CaRuSiSe5 in Pc, No. 7 by DFT-r2SCAN → ρ_calc 4.73 g/cc, signed distance to the hull of all other phases (positive above) 56 meV/atom, cohesive energy E_c 4.13 eV per atom
L21 Co2VSi, (110) surface plane by DFT-r2SCAN → WF 4.65 eV
SrZn2Te2O7 in C2, No. 5 by DFT-r2SCAN → total magnetic moment per atom 0.00 μB per atom
SrB2TeO6 in P2_1/c, No. 14, spin-restricted by DFT-r2SCAN → ρ_calc 4.20 g/cc, cohesive energy E_c 5.69 eV per atom
AgZn2F6 in P21/c by DFT-r2SCAN → heat of formation -2.13 eV per atom
Mg9Au10Sc9Si8S36 in P1, No. 1, spin-restricted by r²SCAN+rVV10 → mean atomic volume 20.3 Å3/atom
AgCuSbO4 in P2/c, No. 13 by r²SCAN+rVV10 → mean atomic volume 11.8 Å3/atom
Mn2Te2Se in P-3m1, No. 164 by r²SCAN+rVV10 → mean atomic volume 23.6 Å3/atom
rhombohedral BiFeO3 in R3c, No. 161, transition: Néel by HSE06 fit to orders → molecular-field Néel point (HSE06 fit to ordered spin states) 717 K, Curie–Weiss temperature Θ_CW from a spin-model fit to HSE06 energies of magnetic orders -805 K, magnon band width W_mag (HSE06 fit to spin configurations) 75 meV, magnon velocity from HSE06 energy mapping 26.2 km s⁻¹ [expt.: highest magnon energy 72.5 meV (at 5 K, by inelastic neutron scattering, on co-aligned single crystals)]
Zr2(CN2)N2 in P-3m1, No. 164 by DFT-r2SCAN → total magnetic moment per atom 0.00 μB per atom
Fe2Rh in Pmma, No. 51 by DFT-r2SCAN → ρ_calc 9.23 g/cc, signed distance to the hull of all other phases (positive above) -3 meV/atom, cohesive energy E_c 5.12 eV per atom, total DOS at the Fermi energy 0.22 per eV per atom
ScHg2Sn in P4/mmm, No. 123 by r²SCAN+rVV10 → B_0 77 GPa
Ta2NbO8 in P-1, No. 2 by DFT-r2SCAN → heat of formation -2.85 eV per atom
Sr3ThFe4Sn12 in Pm-3n by DFT-r2SCAN → max. atomic moment 2.48 Bohr magnetons, saturation magnetisation μ_0M_s 0.00 T, absolute spin polarisation at the Fermi level 0.00 %, E(lowest non-FM order) − E(FM) -30 meV per magnetic atom
NaCa6Ni3O12 in C2, No. 5 by r²SCAN+U → ρ_calc 4.17 g/cc
Zn3Al2Si3P8 in I-43m by LAK → total magnetic moment per atom 0.00 μB per atom